DFT results

Formula, Symmetry, Case, experimental value, Functional, Remark, Result
IrCsS2, P63/mmc, "As atom occupying a S lattice site (As_S), sublattice concentration 1/16", -, r2SCAN+D3(BJ), "doubtful: the moment doesn't fit the electron count, so bands are partly filled on this k-mesh", computed widest gap near the Fermi level 1.002 eV; computed gap between filled and empty levels 0.000 eV
gurimite (V2Ba3O8), -, "Ca atom occupying a Ba lattice site (Ca_Ba) (6-fold site), with 8.33% calcium", "undoped V2Ba3O8 (R-3m): band gap 3.8 eV (powder, diffuse reflectance)", HSE, -, computed widest gap near the Fermi level 5.421 eV; computed gap between filled and empty levels 5.421 eV
CdLiPSe4, I-4, "neutral Cd antisite on the Li site (Cd_Li), periodic cell with 35 atoms", -, r²SCAN, -, computed widest gap near the Fermi level 1.992 eV; computed gap between filled and empty levels 0.000 eV
AlGaB2P4, Pm, "neutral Al antisite on the Ga site (Al_Ga), periodic cell with 64 atoms", -, HSE, -, computed widest gap near the Fermi level 1.237 eV; computed gap between filled and empty levels 1.237 eV
La2OS2, Ibam, "neutral La interstitial, 30-atom cell", -, r²SCAN, -, computed widest gap near the Fermi level 1.469 eV; computed gap between filled and empty levels 0.000 eV
wurtzite MgSe, P63mc, "Ag atom occupying a Mg lattice site (Ag_Mg), sublattice concentration 1/24", "undoped MgSe (zinc blende, F-43m): band gap 4.05 eV (300 K)", OFR2, -, computed widest gap near the Fermi level 2.339 eV; computed gap between filled and empty levels 0.130 eV
LiO, P42/mnm, "K atom occupying a Li lattice site (K_Li), sublattice concentration 1/16", "undoped LiO (P63/mmc): optical gap 3.0 eV (powder, 295 K, UV/Vis diffuse reflectance)", HSE, -, computed widest gap near the Fermi level 5.204 eV; computed gap between filled and empty levels 5.204 eV
BiMg2Li2As, P-4m2, -, -, EV93, -, computed widest gap near the Fermi level 0.881 eV; computed gap between filled and empty levels 0.881 eV
TiO2-II, Pbcn, "Pt atom occupying a Ti lattice site (Pt_Ti), sublattice concentration 1/8", "TiO2 (Pbcn): optical gap 3.18 eV (nanostructure, roughly, taken as an indirect gap, at an unstated temperature, by EELS and diffuse reflectance, on a nanocrystalline powder)", DD-RSH-CAM, -, computed widest gap near the Fermi level 4.006 eV; computed gap between filled and empty levels 4.006 eV
ZnCu2SiSTe3, Cm, "Sb atom occupying a Te lattice site (Sb_Te) (site 1 of 2), sublattice concentration 1/12", -, HSE, "doubtful: the run may have ended in a false, metastable or unconverged electronic or spin state", computed widest gap near the Fermi level 0.709 eV; computed gap between filled and empty levels 0.000 eV
P2WO8, C2/m, -, -, rVV10, -, computed widest gap near the Fermi level 2.077 eV; computed gap between filled and empty levels 2.077 eV
ZrCs2O3, Cmcm, "neutral vacant Zr site (Va_Zr), periodic cell with 36 atoms", -, r²SCAN, -, computed widest gap near the Fermi level 2.471 eV; computed gap between filled and empty levels 0.110 eV
KClF6, R-3, "Se atom occupying a Cl lattice site (Se_Cl), sublattice concentration 1/4", -, HSE, doubtful, computed widest gap near the Fermi level 1.955 eV
reidite (ZrSiO4), -, "La atom occupying a Zr lattice site (La_Zr), sublattice concentration 1/4", undoped ZrSiO4 (I41/amd): band gap 7.1 eV (estimate from synchrotron-excited luminescence spectra), HSE, -, computed widest gap near the Fermi level 4.876 eV; computed gap between filled and empty levels 0.477 eV; net spin moment of the cell 1 μB; largest spin moment on one atom 0.313 μB
GaAg2ScS4, I-4, -, -, r2SCANh, -, computed widest gap near the Fermi level 2.819 eV; computed gap between filled and empty levels 2.819 eV
Hg2Cd2Se3Te, P1, "neutral vacant Se site (Va_Se) (site 1 of 3), periodic cell with 32 atoms", -, N12-SX, -, computed widest gap near the Fermi level 1.075 eV; computed gap between filled and empty levels 1.075 eV
MoW3Se5Te3, P1, "Sb atom occupying a Te lattice site (Sb_Te) (next to 3 W), sublattice concentration 1/12", -, optB88-vdW, -, computed widest gap near the Fermi level 0.838 eV; computed gap between filled and empty levels 0.000 eV
Al2Zn3Te6, R3, "neutral native Zn interstitial (Zn_i), periodic cell with 33 atoms", -, HSE, -, computed widest gap near the Fermi level 1.438 eV; computed gap between filled and empty levels 1.438 eV
Na2TeO3, P21/c, "N atom occupying an O lattice site (N_O) (site 3 of 3), sublattice concentration 1/24", -, HSE, -, computed widest gap near the Fermi level 2.284 eV; computed gap between filled and empty levels 2.085 eV; net spin moment of the cell 1 μB; largest spin moment on one atom 0.671 μB
bandylite (H4CuBO4Cl), -, "Al atom occupying a B lattice site (Al_B), sublattice concentration 1/4", -, B1WC, doubtful, computed widest gap near the Fermi level 2.751 eV
TlHg2AgS4, I-42m, "Cd atom occupying an Ag lattice site (Cd_Ag), sublattice concentration 1/4", -, HSE, -, computed widest gap near the Fermi level 0.343 eV; computed gap between filled and empty levels 0.000 eV
Mg2TiO4, P4122, "Mo substituting for Ti, 1 in 4", -, HSE, -, computed widest gap near the Fermi level 2.397 eV; computed gap between filled and empty levels 1.938 eV; net spin moment of the cell 2 μB; largest spin moment on one atom 1.661 μB
RbTlI2, R-3m, "Pb substituting for Tl, 1 in 7", -, HSE, -, computed widest gap near the Fermi level 2.781 eV; computed gap between filled and empty levels 0.883 eV; net spin moment of the cell 1 μB
chalcopyrite AgAlSe2, I-42d, "Na substituting for Ag, 1 in 10", undoped AgAlSe2 (I-42d): band gap 2.55 eV, HSE, -, computed widest gap near the Fermi level 2.387 eV; computed gap between filled and empty levels 2.387 eV